First-principles data

cubic Sc₂AgGa (space group Fm-3m) | AM05 | average DOS within approximately ±0.2 eV of the Fermi level: 0.867 states/eV per atom | ⟨vF⟩: 2.502 10⁵ m/s
orthorhombic Hf₂Nb₂N₃ (space group Imm2) | r2SCAN | enthalpy of formation: -1.39 eV per atom
tetragonal CuHg₂AlSe₄ (space group I-4) | RPA@r2SCAN | enthalpy of formation: -0.52 eV per atom
monoclinic Pb₂Sn₂S₃Te (space group Cm) | r2SCAN (remark: doubtful) | hole conductivity effective mass (directional harmonic mean): 0.143 m_e
orthorhombic Ca₄MgTe₅ (space group Immm) | HSE06 | max. Γ phonon freq. (computed cell): 215.1 cm^-1
VHfS4 (space group P-6m2) | PBEsol+DMFT | maximum PM-phase persistent d-shell moment: 0.614 μ_B | largest instantaneous d-shell moment m_inst: 1.840 μ_B | quasiparticle mass enhancement: 1.623
orthorhombic S (space group Cmcm) | rVV10 (remark: doubtful: it relaxed to a cell whose proportions differ from the given one's by over 8%; without LO-TO splitting) | highest Γ-point phonon frequency: 696 cm^-1; vs experimental value: S (orthorhombic S8, Fddd): highest zone-centre phonon 470 cm⁻¹ (powder, Raman)
tetragonal CsRbK₂OI₂ (space group I4mm) | LDA | theoretical energy gap: 1.23 eV
TaB2 (space group R-3m) | HSE06 | average DOS within approximately ±0.2 eV of the Fermi level: 0.295 states/eV per atom | ⟨vF⟩: 7.604 10⁵ m/s
CoSnCl5F (space group P1), at 1 GPa | PBEsol (remark: doubtful: the gap is so narrow that the bands may be crossed or inverted) | theoretical energy gap: 0.13 eV
Cs5F4I (space group C2/m) | r2SCAN | CBM effective mass: 0.47 m_e
cubic MgScIrCu (space group F-43m) | mBEEF | average DOS within approximately ±0.2 eV of the Fermi level: 0.513 states/eV per atom | ⟨vF⟩: 5.243 10⁵ m/s
orthorhombic B₃AlP₃As (space group Amm2), at 4.5 GPa | HSE06 | mean atomic volume: 13.8 A^3/atom
rhombohedral Sc₂GeSe (space group R-3m), sheared by +3.38% between the [0001] and [1-100] axes | r2SCAN | min. optical phonon freq. at Γ (imag. as negative): 136.8 cm^-1
trigonal SrSbAsO₆ (space group P312) | PBEsol | enthalpy of formation: -1.89 eV per atom
GaAl2N2As (space group I-4m2) | r2SCAN | theoretical energy gap: 0.00 eV